Simulation summary

In2Zr6N3S6 [R-3] | r2SCAN | volume per atom: 20.1 Å³ per atom
Hf₃Li₂Mg₂N₆ [C2/m, no. 12] | r2SCAN | calculated bandgap: 2.12 eV
Al₃F₁₁H₄Rb₆ [P-42m, no. 111] | derived from HSE06, and from the study of self-trapping (r2SCAN, with the carrier's self-interaction removed), with any spin-orbit correction | calculated band gap (including any spin-orbit correction) minus the self-trapped hole level depth: 3.39 eV
copper aluminum diselenide (CuAlSe₂) [Pmc2₁, no. 26], (010) facet | HSE06, as a correction to r2SCAN+rVV10 | HSE06 ionization potential: 5.49 eV | EA (HSE06, most stable surface): 3.41 eV
cubic BaSnO3 [Pm-3m] | r2SCAN+rVV10 | ΔEf: -2.56 eV per atom
Cd3AsI3 [Cmc21] | r2SCAN+rVV10 | shear modulus: 8 GPa | elastic modulus (E): 22 GPa
Bi₂S₉Si₃ [P6₃/m, no. 176] | HSE06+D3 | net spin moment: 0.00 μB per atom
Nowotny–Juza lithium zinc nitride | r2SCAN | mass density: 4.98 g/cm^3 | ΔE vs. competing phases: -96 meV per atom | energy of cohesion: 3.00 eV per atom; vs measured: density 4.61 g/cm³ (antifluorite type)
silicon carbide (SiC) [P6₃, no. 173] | r2SCAN | shear modulus: 169 GPa | elastic modulus (E): 402 GPa; vs measured: SiC (phase not stated): shear modulus 168 GPa (298 K), Young's modulus 430 GPa
Fe₃NiPt₂ [C2/m, no. 12] | r2SCAN | calculated bandgap: 0.00 eV
ordered W₀.₅Mo₀.₅O₃ [P2₁/m, no. 11] | r2SCAN+U+rVV10 | volume per atom: 12.3 Å³ per atom
Ba3Sr9Bi4I4Br8 [P4/mmm] | HSE06 | volume per atom: 42.5 Å³ per atom
Au₃Co₂Ti₃ [P4/mmm, no. 123] | r2SCAN (remark: the magnetic order is undecided) | net spin moment: 0.00 μB per atom
Hf₃Lu₈Se₁₈ [C2, no. 5] | r2SCAN+D4 | mass density: 7.23 g/cm^3 | ΔE vs. competing phases: 39 meV per atom
AlGaGe₆Pt₈ [Pm, no. 6] | r2SCAN | bulk modulus B: 163 GPa
GeN₂₄Sc₂₇ [P4/mmm, no. 123] | r2SCAN | calculated bandgap: 0.00 eV
F₅GaV(10-1) surface [C2/c, no. 15], slab: large | the study of adsorption in HSE06 (starting from r2SCAN's structures) | hybrid-DFT (HSE06) adsorption energy for *H: 0.48 eV
ruthenium dioxide (RuO₂) [Pnma, no. 62], (013) facet | r2SCAN+rVV10 | surface energy: 1.43 J m-2
CuP₁₅ [P-1, no. 2] | r2SCAN | volume per atom: 22.0 Å³ per atom
Au₂CuTi₃ [P2₁/m, no. 11], neutral Cu vacancy | r2SCAN | total magnetic moment change ΔM upon vacancy formation: 0.71 μ_B
Fe₄Pb₂W [Ibam, no. 72] | r2SCAN | volume per atom: 17.6 Å³ per atom
Al₄Co₅Ge₂ [P-3m1, no. 164] | r2SCAN | volume per atom: 12.1 Å³ per atom
Ni₂Sn₂Zn₃(0001) surface [P6₃/mmc, no. 194], spin-unpolarized | r2SCAN | electron work function: 4.52 eV
BaGaLuO₂Se₂ [Pnma, no. 62] | r2SCAN+rVV10 | ΔEf: -2.31 eV per atom
hafnium oxide (HfO₂) [C2/m, no. 12] | r2SCAN | net spin moment: 0.00 μB per atom
BiGa₂S₄ [P4/nnc, no. 126] | r2SCAN | shear modulus: 20 GPa | elastic modulus (E): 47 GPa
TiNbAl2 [Amm2] | r2SCAN | ΔEf: -0.36 eV per atom
AlHfSi(010) surface [Cmcm, no. 63], slab: large | r2SCAN | adsorption energy E_ads of H at the r2SCAN level: 0.06 eV
η-Fe₅Si₃ | r2SCAN | volume per atom: 11.4 Å³ per atom; vs measured: volume 11.58 Å³/atom (diffraction)
NaAu3Hf2O6 [C2/m] | the study of doping limits (r2SCAN, against HSE06's band edges) | Fermi-level limit for hole doping, measured upward from the top of the valence band: -0.52 eV | E_CBM − E_pin for n-type doping: 1.94 eV
LaF3 [P63/mmc] | r2SCAN+D4 | ΔEf: -4.29 eV per atom; vs measured: LaF3 (P-3c1): formation enthalpy -1700 kJ/mol
ordered HfGe₀.₅Si₁.₅ [C2, no. 5], H at an interstitial site | r2SCAN | binding energy (BE) of one additional H atom: -0.44 eV | excess volume of the cell with one added H atom over the pristine cell: 3.2 Å^3 | ΔM_tot of the cell on adding one H atom: 0.00 μ_B